First-principles data

ZrMoSe2Te2 (Pm) | PBE+D3(BJ) | volume 23.8 Å³/atom
InAlPSb (P-4m2) | r²SCAN | volume 27.3 Å³/atom
tetragonal SnO | LDA | volume 17.0 Å³/atom [experiment: volume = 17.46 Å³/atom (diffraction)]
CSi7 (Cm), (001) plane strained biaxially by +1.5% | PET-OMat-S (machine-learned potential) | volume 17.9 Å³/atom
WMoS2Se2 (P-6m2), -1.5% biaxial strain in the (0001) plane | GFN1-xTB (tight binding) | volume 17.7 Å³/atom
zinc-blende Si0.5Ge0.5 | optB88-vdW | volume 22.1 Å³/atom
BaMoO3 (Pm-3m), at p = 20 GPa | GGA-PBE | volume 12.2 Å³/atom
B2 RuTi (Pm-3m) | SCAN | volume 14.3 Å³/atom [experiment: volume = 14.47 Å³/atom (diffraction)]
Ba2ZrTiO6 (Fm-3m), (001) plane strained biaxially by +3% | rigid-ion Morse (force field) | volume 14.2 Å³/atom
B2PN (P-4m2), (001) plane strained biaxially by -0.8% | GGA-PBEsol | volume 8.5 Å³/atom
ordered In0.5Ga0.5N (P-4m2), (001) plane strained biaxially by -2% | GFN1-xTB (tight binding) | volume 14.6 Å³/atom
Ag5PS4Cl2 (Amm2) | GGA-PBE | volume 22.2 Å³/atom [experiment: volume = 21.53 Å³/atom (diffraction)]